Cr3C (space group Pnma) / r²SCAN / shear modulus G 149 GPa / E-modulus 356 GPa
B$_3$BeZr$_2$ (space group P6/mmm, hexagonal) / r²SCAN / shear modulus G 202 GPa / E-modulus 457 GPa
Pd$_4$Rh$_8$Te$_5$ (space group I4/m, tetragonal) / r²SCAN / shear modulus G 34 GPa / E-modulus 96 GPa
AlBe$_3$Ni$_2$ (space group P6/mmm, hexagonal) / r²SCAN / shear modulus G 101 GPa / E-modulus 250 GPa
Ce$_2$H$_3$Sb (space group P$\bar{3}$m1, trigonal) / r²SCAN / shear modulus G 37 GPa / E-modulus 94 GPa
GeN$_2$Na$_2$ (space group C2/c, monoclinic) / r2SCAN+rVV10 / shear modulus G 38 GPa / E-modulus 98 GPa
In$_5$NaSe$_8$ (space group F$\bar{4}$3m, cubic) / r2SCAN+rVV10 / shear modulus G 11 GPa / E-modulus 30 GPa
CoIn$_5$Sr (space group P4/mmm, tetragonal) / r²SCAN / shear modulus G 35 GPa / E-modulus 86 GPa
AsBiK (space group C2/m, monoclinic) / r2SCAN+rVV10 / shear modulus G 7 GPa / E-modulus 20 GPa
BBeFe (space group Pnma, orthorhombic), without spin polarization / r²SCAN / shear modulus G 171 GPa / E-modulus 423 GPa
Hf2Mo3Re (space group P63/mmc) / r²SCAN / shear modulus G 68.1 GPa
CaLiN (space group P6$_3$/mmc, hexagonal) / r²SCAN / shear modulus G 63 GPa / E-modulus 152 GPa
CuIrS$_3$ (space group Cmc2$_1$, orthorhombic) / r²SCAN / shear modulus G 66 GPa / E-modulus 170 GPa
Bi$_2$ClEuO$_4$ (space group P4/mmm, tetragonal) / r²SCAN / shear modulus G 37 GPa / E-modulus 96 GPa
Au$_2$Ca$_2$Pb (space group P4/mbm, tetragonal) / r²SCAN / shear modulus G 23 GPa / E-modulus 60 GPa
AlReSi (space group I4mm, tetragonal), without spin polarization / r²SCAN / shear modulus G 183 GPa / E-modulus 432 GPa
NbNi$_2$Zr (space group Pmma, orthorhombic) / r²SCAN / shear modulus G 41.7 GPa / E-modulus 116 GPa
SSiZr (space group P4/nmm, tetragonal) / GGA-PBE / shear modulus G 87.8 GPa / E-modulus 214 GPa
HP-Bi$_2$O$_3$ (space group P31c, trigonal) / r2SCAN+rVV10 / shear modulus G 38 GPa / E-modulus 91 GPa; vs experiment: Bi2O3 (β (tetragonal)): Young's modulus = 90 GPa (490 nm film on fused quartz, (021) oriented, nanoindentation)
NNiV (space group P3m1, trigonal) / r²SCAN / shear modulus G 145 GPa / E-modulus 364 GPa
B$_4$Gd (space group P4/mbm, tetragonal) / GGA-PBE / shear modulus G 146.2 GPa / E-modulus 343 GPa; vs experiment: Young's modulus = 380 GPa
I$_2$O$_5$ (space group P2$_1$/c, monoclinic) / r2SCAN+rVV10 / shear modulus G 21 GPa / E-modulus 51 GPa
TaWB2 (space group Amm2) / GGA-PBE / shear modulus G 200 GPa / E-modulus 496 GPa
Al (space group Fm-3m) / GGA-PBE / shear modulus G 30 GPa / E-modulus 80 GPa; vs experiment: shear modulus = 27 GPa (99.5% pure), Young's modulus = 70 GPa (bulk)
Au$_3$Ga$_4$IrLa$_2$ (space group P$\bar{4}$m2, tetragonal) / r²SCAN / shear modulus G 27 GPa / E-modulus 75 GPa
ClO$_3$TlU (space group P2$_1$/m, monoclinic) / r²SCAN / shear modulus G 14 GPa / E-modulus 37 GPa
ScPdIn (space group P-62m) / r²SCAN / shear modulus G 35 GPa / E-modulus 95 GPa
TiNi2Zn (space group Fm-3m) / r²SCAN / shear modulus G 60 GPa / E-modulus 162 GPa
Ta2NiB2 (space group Immm) / r²SCAN / shear modulus G 202.6 GPa / E-modulus 493 GPa
MgN$_2$Si (space group R$\bar{3}$m, rhombohedral) / r²SCAN / shear modulus G 206 GPa / E-modulus 483 GPa; vs experiment: MgN2Si (Pna21): shear modulus = 113 GPa (powder), Young's modulus = 281 GPa (powder)
HfMo5Si4 (space group Amm2) / GGA-PBE / shear modulus G 99 GPa / E-modulus 255 GPa
CaMoO$_7$W (space group P1, triclinic) / r²SCAN / shear modulus G 43 GPa / E-modulus 106 GPa